DFT results

Calculations on orthorhombic CrVO₄ (chromium vanadate) in Cmmm with GGA-PBEsol yield a volume per atom of 9 Å³ per atom. When CrVO4 (Cmcm) is measured, the volume is 11.38 Å³/atom (diffraction).
Calculations on BaTiRuO6 in P-31m with r2SCAN meta-GGA yield a volume per atom of 15 Å³ per atom.
Calculations on orthorhombic Y₄AuAsSe₂ in Cmmm with GGA-PBEsol yield a volume per atom of 24 Å³ per atom.
Calculations on tetragonal K₂SrSb₂O₇ in I4/mmm with GGA-PBEsol yield a volume per atom of 14 Å³ per atom.
With GGA-PBEsol, we obtain for Sn3Ge7Si6 in R3m a volume per atom of 24 Å³ per atom.
With EAM (force field), we obtain for trigonal Pt₂Cu₄Al₉ in P3̄m1 (remark: doubtful: it relaxed to a cell whose proportions differ from the given one's by over 8%) a volume per atom of 16 Å³ per atom.
With r2SCAN meta-GGA, we obtain for monoclinic BaBiBS₄ in C2/m a volume per atom of 25 Å³ per atom. As measured, BaBiBS4 (C2/m) has a volume of 24.76 Å³/atom (293 K, diffraction).
Calculations on PtHgF6 in R-3 (+0.8% uniaxial strain along [0001]) with GGA-PBEsol yield a volume per atom of 14 Å³ per atom.
With GGA-PBEsol, we obtain for hexagonal CuCNS in P6₃mc a volume per atom of 17 Å³ per atom. Measurements on CuCNS (Pbca) find a volume of 16.53 Å³/atom (diffraction).
Calculations on monoclinic Pt₂Sn₃ in P2₁/m with r2SCAN meta-GGA yield a volume per atom of 23 Å³ per atom. Experiment gives Pt2Sn3 (P63/mmc) a volume of 21.08 Å³/atom (diffraction).
Calculations on C6H10N4O in P-1 (at 1 GPa) with r2SCAN+D3(BJ) yield a volume per atom of 9 Å³ per atom. Measurements on C6H10N4O (P-1) at ambient pressure find a volume of 10.34 Å³/atom (123 K, diffraction).
Calculations on trigonal MoSi₇C₈ in P3m1 with PET-OMat-S (machine-learned potential) yield a volume per atom of 11 Å³ per atom.
With MACE-MPA-0 (machine-learned potential), we obtain for hexagonal VGe₂ (vanadium digermanide) in P6₂22 a volume per atom of 15 Å³ per atom.
With r2SCAN meta-GGA, we obtain for SrPd4O8 in R-3m (+1.5% biaxial strain in the (0001) plane) a volume per atom of 15 Å³ per atom.
With r2SCAN meta-GGA, we obtain for trigonal In₅GaN₅As in P3m1 a volume per atom of 17 Å³ per atom.
Calculations on Co2PtNi in Amm2 with SevenNet-l3i5 (machine-learned potential) yield a volume per atom of 12 Å³ per atom.
Calculations on tetragonal Ba₂FeF₆ in I4/mmm (NSP calculation) with GGA-PBEsol yield a volume per atom of 14 Å³ per atom.
Calculations on cubic La₃Cu₄Al₄ in I4̄3m with r2SCAN meta-GGA yield a volume per atom of 20 Å³ per atom.
Calculations on monoclinic AuAg₂Te₂ in C2/m with GGA-PBEsol yield a volume per atom of 23 Å³ per atom.
Calculations on triclinic Ag₄B₄TeSSe₆ in P1 with r2SCAN meta-GGA yield a volume per atom of 19 Å³ per atom.
With HSE06 hybrid DFT, we obtain for L12 TiPt₃ in Pm3̄m a volume per atom of 15 Å³ per atom. In the lab, it shows a volume of 14.80 Å³/atom (diffraction).
With PET-MAD-S 1.6 (machine-learned potential), we obtain for monoclinic Mg₂Pb₅S₅Se₂ in Cm a volume per atom of 25 Å³ per atom.
With PET-MAD-S 1.6 (machine-learned potential), we obtain for L12 Pt₃Sn a volume per atom of 16 Å³ per atom. In the lab, it shows a volume of 16.00 Å³/atom (diffraction).
Calculations on hafnon (hafnium silicate) (+0.5% [001] uniaxial strain) with r2SCAN meta-GGA yield a volume per atom of 11 Å³ per atom. In the lab, unstrained HfSiO4 (I41/amd) shows a volume of 10.73 Å³/atom (diffraction).